Calculated properties

| Formula | Symmetry | System | Method | Volume [Å³/atom] | measured |
|---|---|---|---|---|---|
| thiospinel V2CuS4 | - | P = 1.5 GPa | SevenNet-l3i5 (machine-learned potential) | 16.9 | - |
| CdCoSb2S2 | Pm | - | DFT-LDA | 19.9 | - |
| AlInMgO4 | R3m | - | MACE-MPA-0 (machine-learned potential) | 11.5 | - |
| ReB2-type WB2 | P63/mmc | - | DFT (PBEsol) | 9.4 | WB2 (P6/mmm): volume 8.03 Å³/atom (diffraction) |
| InCdHg4Sr2 | R-3m | - | PET-MAD-S 1.6 (machine-learned potential) | 26.4 | - |
| B2 RuNb | - | - | PET-MAD-S 1.6 (machine-learned potential) | 15.9 | volume 16.14 Å³/atom (diffraction) |
| AlBN2 | P-6m2 | - | rev-vdW-DF2 | 11.4 | - |
| TaWCo3Cu | R3m | -0.5% biaxial strain in the (0001) plane | MACE-MPA-0 (machine-learned potential) | 12.5 | - |
| GeSi3O8 | P-4 | biaxially strained by +2.4% in the (001) plane | DFT (PBEsol) | 15.9 | - |
| Fe2VBP | Cmcm | - | DFT (PBE) | 10.6 | - |
| TiZrPb2O6 | P4/mmm | initial structure: P4/mmm | DFT (PBE) | 13.6 | - |
| AlGa5N6 | P3m1 | - | DFT (PBEsol) | 11.2 | - |
| ilmenite-type TiCdO3 | - | - | PET-OMAD-S (machine-learned potential) | 11.7 | volume 11.85 Å³/atom (diffraction) |
| InCuCo | P3m1 | - | DFT-LDA | 13.2 | - |
| PbAgAu4La2 | R-3m | - | MACE-MPA-0 (machine-learned potential) | 24.1 | - |
| AlIn2N3 | P3m1 | biaxially strained by -1% in the (0001) plane | MACE-MPA-0+D3(BJ) (machine-learned potential) | 13.7 | - |
| YP | Fm-3m | - | PET-MAD-S 1.6 (machine-learned potential) | 23.0 | volume 22.57 Å³/atom (diffraction) |
| Ni4SiGe3 | Pm | biaxially strained by -1.5% in the (010) plane | DFT (PBEsol) | 12.7 | - |
| Sn2GeSi | Pmm2 | -0.5% strain applied along the [001] axis | MACE-MPA-0 (machine-learned potential) | 28.0 | - |
| Fe3Al | Fm-3m | at 5 GPa | DFT (PBEsol) | 11.2 | - |
| ZnSiCl6 | R-3 | - | MACE-MPA-0 (machine-learned potential) | 22.0 | - |
| NbZr4N5 | R-3m | - | MACE-MPA-0 (machine-learned potential) | 12.0 | - |
| AlGaP2 | Cm | biaxially strained by -0.8% in the (001) plane | DFT (PBE) | 20.7 | - |
| MnFe2Ni9 | P4/mmm | -0.5% biaxial strain in the (001) plane | MACE-MPA-0 (machine-learned potential) | 11.2 | - |